formula	symmetry	system	measured	method	remark	result
CaGeBr$_6$	Fm$\bar{3}$m	on the lattice of SrGeBr6	-	HSE	-	mean distance to the nearest neighbour 2.567 Å; mean distance from the Ca site to its 6 nearest neighbours 3.014 Å
ordered NbS$_{0.5}$Se$_{1.5}$	P3m1	-	-	LDA (VWN)	-	calculated band gap 0.00 eV
Zr3GeP	Cmcm	-	-	r²SCAN	-	lattice constant a 3.739 Å; lattice constant b 11.45 Å; lattice constant c 9.385 Å; density 6.236 g/cm³; mean distance to the nearest neighbour 2.563 Å
MnCo5Ga2	I4/mmm	-	-	PET-OMat-S (machine-learned potential)	-	lowest optical phonon at the zone centre (negative if imaginary) 148.6 cm⁻¹
cotunnite (PbCl$_2$)	-	+2.25% shear strain between [010] and [100]	PbCl2 (Pnma): band gap = 4.86 eV (probably a direct gap, at an unstated temperature, from optical spectra, on microcrystals embedded in NaCl)	evGW@r2SCAN	-	calculated band gap 5.77 eV
Y$_3$CuSe$_6$	P$\bar{1}$	+3% uniaxial strain along [001]	-	DFT-LDA	-	volume 23.5 Å³/atom
Ga$_2$Al$_4$As$_5$P	P3m1	-	-	evGW0@r2SCAN	-	calculated band gap 2.08 eV
FePtF$_6$	P$\bar{3}$1c	spins ferromagnetic	-	DFT-LDA	-	magnetic moment 0.50 μB/atom
ZnNiN	P4/mmm	-	-	vdW-DF2	-	volume 12.3 Å³/atom
TiNi$_5$	C2/m	-	-	optB86b-vdW	doubtful: it includes the strain energy of another functional's geometry	formation energy -0.30 eV/atom
Au7Ge	Fm-3m	-	-	rSCAN	-	volume 17.8 Å³/atom
BeOsSi	I4mm	-	-	GGA-PBEsol	-	elastic constant C13 123.5 GPa; elastic constant C33 581.0 GPa; elastic constant C44 220.5 GPa; Poisson's ratio (Hill average) 0.189; longitudinal speed of sound in a polycrystal 6.870 km/s; transverse speed of sound in a polycrystal 4.255 km/s
Ca$_2$MgPt$_4$Ge$_3$	P$\bar{4}$m2	-	-	MS-B86bl	-	volume 19.0 Å³/atom
Ba$_2$SrCu$_3$As$_3$	R32	R32 order with 58% unlike pairs	-	TM	doubtful: it includes the strain energy of another functional's geometry	formation energy -0.75 eV/atom
PtS2	R-3m	at 8 GPa	-	r2SCAN+D3(BJ)	-	calculated smallest direct gap 1.119 eV
Mn$_4$VFeGe$_2$N$_2$	I422	-	-	r²SCAN	doubtful	density of states within about 0.2 eV of the Fermi level 0.673 states/eV per atom; spin polarisation near the Fermi level -13.56 %; largest spin moment on one atom 2.476 μB